DFT results

formula; space group; case; functional; remark; ionization potential (IP) [eV]; expt.
Ba₂TiS₃Se (010); Immm; film thickness 12.2 Å; optB88-vdW; -; 4.20; -
ReTe₂; P1̄; atomically thin sheet, 2L; r2SCAN+D3(BJ); -; 4.70; -
MgCu₂Se₂ (112̄0); R3̄m; film thickness 15.7 Å; r2SCAN; -; 4.98; -
SnI₂; C2/m; atomically thin sheet, 1-layer; HSE06; -; 6.30; SnI2 (C2/m): ionisation energy = 5.64 eV (film, UPS)
BiInSb₂Te₆; Pm; atomically thin sheet, 1-layer; MGGAC; doubtful; 5.43; -
PdSe₆I₂; -; point defect As_Se (site 2 of 3) in a sheet, 1 in every 24 substituted; LDA; -; 5.46; -
CrSnO₄ (100); I4̄m2; film thickness 3.8 Å; HISS; doubtful: this k-mesh is coarse for a metal; 8.71; -
β-NaGaO₂ (010); -; film thickness 10.8 Å; HSE03; -; 6.62; -
ZrSnS₄ (110); Imma; film thickness 7.7 Å; optB88-vdW; -; 6.15; -
ScSb; P63/mmc; (11-20) surface, 4.1 Å film; WC; -; 5.46; -
NaCa3Bi2H; Immm; (100) surface, 4.6 Å film; r2SCAN; -; 3.12; -
ordered ZnS₀.₂₅Se₀.₅Te₀.₂₅ (112̄0); R3m; film thickness 4.0 Å; vdW-DF3-opt2; -; 5.93; -
ordered RbCl₀.₈I₀.₂ (100); C2/m; film thickness 13.6 Å; r2SCAN; -; 4.65; -
ordered In₀.₅Ga₀.₅S₀.₅Se₀.₅ (100); Pmn2₁; film thickness 11.7 Å; LDA; -; 5.95; -
ordered YAs₀.₅Sb₀.₅ (112̄0); P6₃/mmc; film thickness 4.2 Å; r2SCAN; -; 5.14; -
In3P2As; Pmn21; (100) surface, 4.2 Å film; r2SCAN; -; 5.52; -